Computed values

Calculations on Bi2MgTiO6 (R3) with an optimally tuned hybrid (PBE-based) yield a short-range HFX fraction αSR (tuned) of 20.6 % and a mean-square spread of the Wannier orbital chosen for optimal tuning of 1.80 Å².
With r2SCAN, we obtain for nitratine (NaNO3) (R-3c) a net magnetization of 0.00 μB per atom.
With r2SCAN+rVV10, we obtain for BaRuO2N (P4/mmm) a mass density of 7.40 g/cm^3, a cohesion energy of 5.31 eV/atom and an electronic DOS g(EF) of 0.429 per eV per atom.
Calculations on RbPdSn3 (P63/mmc) with r2SCAN+rVV10 yield a shear modulus of elasticity of 26 GPa and a Young's modulus E of 67 GPa.
With r2SCAN, we obtain for LiHf2Mo (Fm-3m) a mean atomic volume of 17.9 Å3/atom.
With HSE06, we obtain for Cs2PbSn (C2/c) a calculated Eg of 1.32 eV.
With r2SCAN+rVV10, we obtain for graphite (C) (P63/mmc) a mass density of 2.29 g/cm^3, an E_hull (compound itself excluded from the hull) of 0 meV per atom, a cohesion energy of 7.71 eV/atom and an electronic DOS g(EF) of 0.00 per eV per atom. When C (P63/mmc) is measured, the density is 2.25 g/cm³ (graphite, fibre) and the cohesive energy is 7.39 eV per atom (graphite).
Calculations on CaGaSnH (P3m1) with PBE yield a mean atomic volume of 20.7 Å3/atom. Experimentally, it has a volume of 20.68 Å³/atom (diffraction).